Calculated properties

At the r2SCAN meta-GGA level, trigonal MoW₂GeC₄ in P3m1, #156 ((11-20) in-plane biaxial strain of -1%) shows a volume of 12.5 Å³ per atom.

According to Stillinger-Weber (force field), rhombohedral ordered Hg₀.₅Zn₀.₅Se in R3m, #160 has a volume of 25.3 Å³ per atom.

At the DFT-LDA level, TiNiCuAl in F-43m shows a volume of 12.4 Å³ per atom.

According to PET-OMat-S (machine-learned potential), ScPdGa in P-6m2 has a volume of 17.7 Å³ per atom.

According to r²SCAN+D3(BJ), rhombohedral ordered InSbS₁.₅Se₁.₅ in R3m, #160 ((0001) in-plane biaxial strain of +2%) has a volume of 25.3 Å³ per atom.

According to DFT (PBEsol), rhombohedral Ag₃Pd₂ in R-3m, #166 has a volume of 15.7 Å³ per atom.

According to rVV10, Hf3CuAl3Si2 in P-62m has a volume of 16.5 Å³ per atom.

According to HISS+SOC, hexagonal CuNiSr₂Sb₂ in P-6m2, #187 ((0001) in-plane biaxial strain of +1.2%) has a volume of 26.1 Å³ per atom.

According to PET-OMAD-S (machine-learned potential), tetragonal Cs₂O in P4₂/mnm, #136 has a volume of 34.1 Å³ per atom. When Cs2O (R-3m) is measured, the volume is 33.10 Å³/atom (diffraction).

According to r2SCAN meta-GGA, triclinic ordered Zn₀.₂Cd₀.₈S₀.₆Te₀.₄ in P1, #1 has a volume of 27.5 Å³ per atom.

At the DFT-LDA level, tetragonal NbLi₃O₄ in I4/mmm, #139 shows a volume of 8.5 Å³ per atom. Experiment gives NbLi3O4 (C2/m) a volume of 9.48 Å³/atom (300 K, diffraction).

According to DFT (PBEsol), orthorhombic ordered MgZn₀.₅Cd₀.₅PtO₄ in Imm2, #44 (under uniaxial strain of -1% in the [010] direction) has a volume of 11.5 Å³ per atom.

According to BEEF-vdW, trigonal Sn₂P₂Te₅ in P-3m1, #164 has a volume of 29.9 Å³ per atom.

At the HSE06 hybrid DFT level, cubic AuCrZr₂ in Fm-3m, #225 (remark: doubtful: a missing or small moment may come from starting with too little spin, or none) shows a volume of 18.3 Å³ per atom.

At the PET-OMAD-S+D3(BJ) (machine-learned potential) level, rhombohedral In₂Sc₂YN₅ in R-3m, #166 ((0001) in-plane biaxial strain of -1.5%) shows a volume of 11.8 Å³ per atom.

At the PET-OMat-S (machine-learned potential) level, tetragonal NiPdGe in P4/nmm, #129 (under uniaxial strain of +0.5% in the [110] direction) shows a volume of 13.9 Å³ per atom.